{"compound": "trigonal barium magnesium hydride Ba2MgH6", "space_group": "P-3m1, trigonal", "system": "Cs dopant on a Ba site", "method": "derived from HSE06, and from the study of a defect (r2SCAN+rVV10, against HSE06's band edges)", "distance of the dopant's acceptor level from the nearer band edge [eV]": 1.57}
{"compound": "trigonal intermetallic Ni6ZnGa5", "space_group": "P-3m1, trigonal", "system": "pH: 7", "method": "a Pourbaix diagram (r2SCAN, with tabulated energies of ions and oxides)", "driving force to decompose in water at pH 7 and 0 V [eV per atom]": 0.37, "share of its atoms other than O and H that dissolve or leave as gas at pH 7 and 0 V [%]": 0.00, "volume of the solids with oxygen that it turns into at pH 7 and 0 V, over its own": 1.2}
{"compound": "rhombohedral lithium aluminum oxide Li15Al16O32", "space_group": "R-3m, rhombohedral", "method": "r²SCAN", "formation energy [eV/atom]": -2.93}
{"compound": "NaTi2N3", "space_group": "P-3m1", "system": "(0001) surface", "method": "r²SCAN", "surface energy [J/m2]": 1.30}
{"compound": "orthorhombic Ti2BN(010) surface", "space_group": "Cmcm, orthorhombic", "method": "BEEF-vdW, on RPBE's structures", "adsorption energy of H by BEEF-vdW [eV]": -0.57}
{"compound": "kyawthuite (BiSbO4)", "method": "a calculation of effective masses (r2SCAN on HSE06's structure, without spin-orbit coupling)", "density-of-states mass of the electrons [mₑ]": 1.46, "density-of-states mass of the holes [mₑ]": 3.88, "mean hole mass [mₑ]": 2.17, "electrons' least distance to the next band, among the states near their edge [eV]": 0.60, "electron mass in the lightest direction [mₑ]": 0.45, "electron mass in the heaviest direction [mₑ]": 3.39}
{"compound": "Cs24Sn7As2Te23", "space_group": "P1", "system": "(11-1) surface", "method": "r²SCAN", "surface energy [J/m2]": 0.19}
{"compound": "trigonal LiNb8B3O8", "space_group": "P-3m1, trigonal", "method": "r²SCAN", "magnetic moment [μB/atom]": 0.00}
{"compound": "orthorhombic SrAl2SiC", "space_group": "Cmcm, orthorhombic", "method": "r²SCAN", "density [g/cm³]": 3.33, "cohesive energy [eV/atom]": 4.30, "states at Fermi level [per eV per atom]": 0.254}
{"compound": "tetragonal scandium ruthenium germanide ScRu4Ge2", "space_group": "P4_2/mnm, tetragonal", "method": "GGA-PBEsol", "density [g/cm³]": 9.23, "energy above competing phases [meV/atom]": 98, "states at Fermi level [per eV per atom]": 0.78}
{"compound": "orthorhombic intermetallic RhZn2Ga", "space_group": "Cmme, orthorhombic", "method": "r2SCAN+rVV10", "density [g/cm³]": 9.27, "energy above competing phases [meV/atom]": 1, "cohesive energy [eV/atom]": 3.48, "states at Fermi level [per eV per atom]": 0.13}
{"compound": "orthorhombic KMo2(PO4)3", "space_group": "P2_12_12_1, orthorhombic", "method": "r2SCAN+U", "magnetic moment [μB/atom]": 0.22}
{"compound": "α-LaS2", "space_group": "P21/c", "method": "r2SCAN+rVV10", "bulk modulus [GPa]": 77}
{"compound": "triclinic cobalt zinc gallium germanide Co2ZnGa4Ge", "space_group": "P-1, triclinic", "method": "rev-vdW-DF2", "density [g/cm³]": 7.16, "energy above competing phases [meV/atom]": 21, "states at Fermi level [per eV per atom]": 0.25}
{"compound": "hexagonal vanadium germanide V5Ge3", "space_group": "P6_3/mcm, hexagonal", "measured": "volume 14.23 Å³/atom (diffraction)", "method": "r²SCAN", "volume [Å³/atom]": 14.3}
{"compound": "tetragonal Al2SiTe", "space_group": "I-42d, tetragonal", "method": "HSE06+D3", "volume [Å³/atom]": 25.3}
{"compound": "rhombohedral lead chromium tantalum oxide Pb2CrTaO6", "space_group": "R-3, rhombohedral", "method": "r²SCAN", "formation energy [eV/atom]": -2.23}
{"compound": "orthorhombic CsTa3TeSe3S2", "space_group": "Amm2, orthorhombic", "method": "r²SCAN", "formation energy [eV/atom]": -1.12}
{"compound": "hexagonal titanium gold carbide Ti2AuC", "space_group": "P6_3/mmc, hexagonal", "method": "GGA-PBEsol", "magnetic moment [μB/atom]": 0.00}
{"compound": "tetragonal Lu2Si2O7", "space_group": "P4_32_12, tetragonal", "measured": "Lu2Si2O7 (C2/m): optical gap 7.15 eV (10 K, exciton peak in synchrotron VUV luminescence excitation)", "method": "HSE", "computed least direct gap [eV]": 7.14, "computed band gap with spin-orbit coupling [eV]": 7.02}
{"compound": "tetragonal manganese hafnium nitride MnHf4N5", "space_group": "I4/m, tetragonal", "system": "neutral vacancy on the N sublattice", "method": "r²SCAN", "change of the net moment by a vacancy [μB]": 0.01}
{"compound": "alpha-SrTa2O6(010) surface", "method": "r²SCAN", "adsorption energy of whole CH4 in r2SCAN [eV]": -0.21}
{"compound": "rhombohedral rubidium neodymium sulfide RbNdS2", "space_group": "R-3m, rhombohedral", "measured": "volume 29.06 Å³/atom (293 K, diffraction)", "method": "r²SCAN", "volume [Å³/atom]": 29.5}
{"compound": "triclinic yttrium iron molybdenum oxide Y17FeMo6O36", "space_group": "P1, triclinic", "method": "r2SCAN+U", "volume [Å³/atom]": 14.0}